DFT results

DFT (PBEsol) run on TbCu2Tl [Fm-3m] finished: G-modulus = 39 GPa, elastic modulus = 104 GPa
DFT (r2SCAN) run on monoclinic SbB3O6 [Cc, No. 9] finished: G-modulus = 6 GPa, elastic modulus = 16 GPa
hybrid DFT (HSE06) run on rhombohedral Mg2NiZn3 [R-3m, No. 166] finished: volume = 15.4 Å3/atom
DFT (PBEsol) run on monoclinic Hf2Ta2C3 [C2/m, No. 12] finished: volume = 13.0 Å3/atom
r2SCAN+U run on orthorhombic LiCrSiO4 [Cmcm, No. 63] finished: B_0 = 167 GPa
the study of adsorption in HSE06 (starting from r2SCAN's structures) run on tetragonal W2ReGa [P4/nmm, No. 129], (001) facet finished: energy of hydrogen adsorption with the Heyd–Scuseria–Ernzerhof (HSE06) functional = -0.69 eV
r2SCAN+rVV10 run on monoclinic CsGe3P3 [C2/m, No. 12] finished: magnetic moment per atom = 0.00 μB per atom
hybrid DFT (HSE06) run on tetragonal Ba2MgGe2O7 [P-42_1m, No. 113] finished: volume = 16.3 Å3/atom
r2SCAN+D4 run on orthorhombic BiCu2SbSe2S2 [Pmn2_1, No. 31], (100) facet finished: surface formation energy = 0.44 J/m2
DFT (r2SCAN) run on orthorhombic TiRhSi [Pnma, No. 62] finished: B_0 = 202 GPa
DFT (r2SCAN) run on orthorhombic Y4Ni3Si [Pmm2, No. 25] finished: volume = 20.8 Å3/atom
hybrid DFT (HSE06) run on monoclinic LaPO4 [P2_1/c, No. 14] finished: calculated band gap = 7.49 eV [expt.: optical gap 8.0 eV (host exciton creation energy near 10 K)]
hybrid DFT (HSE06) run on monoclinic Cu4Ga3BTe8 [C2, No. 5] finished: calculated band gap = 1.50 eV
DFT (r2SCAN) run on tetragonal Ac2ZnO4 [P4_2/ncm, No. 138] finished: ΔH_f = -3.02 eV atom⁻¹
G0W0@r2SCAN run on rhombohedral KDySe2 [R-3m, No. 166], start: r²SCAN (remark: 4f levels left out) finished: G0W0-corrected r2SCAN minimum direct band gap = 4.48 eV, difference between the direct and fundamental band gaps (G0W0 from r2SCAN) = 0.90 eV
DFT (r2SCAN) run on monoclinic LuThSi2 [C2/c, No. 15] finished: density = 8.61 g/cm³, E_compound − E_competing phases = 69 meV/atom, cohesive energy per atom = 5.62 eV atom⁻¹, N(E_F) = 0.60 per eV per atom
DFT (PBEsol) run on monoclinic Mg3HfPd4Cd2 [C2/m, No. 12] finished: calculated band gap = 0.00 eV
HSE06, as a correction to r2SCAN run on trigonal SrTa2O6 [P-31m, No. 162], (0001) facet, against: SiC finished: ionization energy I from DFT-HSE06 = 5.94 eV, electron affinity χ calculated with HSE06 = -0.16 eV
r2SCAN+U run on Ca3WO6 [R3] finished: density = 4.98 g/cm³, E_compound − E_competing phases = 30 meV/atom
DFT (r2SCAN) run on triclinic CaHf4O9 [P1, No. 1], spin-restricted finished: density = 8.95 g/cm³, cohesive energy per atom = 7.53 eV atom⁻¹
DFT (r2SCAN) run on Y3CuO [Cmcm] finished: density = 5.64 g/cm³, E_compound − E_competing phases = 40 meV/atom, cohesive energy per atom = 5.17 eV atom⁻¹, N(E_F) = 0.68 per eV per atom
DFT (r2SCAN) run on hexagonal Na2Au3Si4O8 [P6/mmm, No. 191] finished: volume = 17.3 Å3/atom
DFT (r2SCAN) run on trigonal NaZr2N3 [P-3m1, No. 164] finished: ΔH_f = -1.61 eV atom⁻¹
DFT (r2SCAN) run on monoclinic CrAl2C2 [C2, No. 5], (111) facet finished: surface formation energy = 1.39 J/m2
r2SCAN+rVV10 run on KCa4Hg2TlC16 [C2/m] finished: B_0 = 83 GPa
DFT (r2SCAN) run on monoclinic Cu3Re2O9 [P2_1/m, No. 11] finished: weighted surface energy γ̄ (Wulff shape) = 0.23 J/m2, percentage area of the main crystallographic form in the equilibrium habit = 39 %, equilibrium morphology flatness = 1.34, elongation of the equilibrium morphology = 1.08, energy of formation of a 5 nm nanocrystal = -1.277 eV atom⁻¹
r2SCAN+rVV10 run on Ba2(BO3)Br [P-3m1] finished: B_0 = 52 GPa
hybrid DFT (HSE06) run on orthorhombic SrB2O4 [Pbcn, No. 60] finished: calculated minimum direct energy gap = 6.93 eV
r2SCAN+D4 run on trigonal SbSeCl [P321, No. 150] finished: density = 4.28 g/cm³, E_compound − E_competing phases = 59 meV/atom
DFT (r2SCAN) run on trigonal Lu2YN3 [P-3m1, No. 164] finished: ΔH_f = -2.02 eV atom⁻¹
r2SCAN+rVV10 run on orthorhombic LiSrAs [Pnma, No. 62] finished: B_0 = 44 GPa
hybrid DFT (HSE06) run on orthorhombic AgS [Pbca, No. 61] finished: calculated band gap = 1.73 eV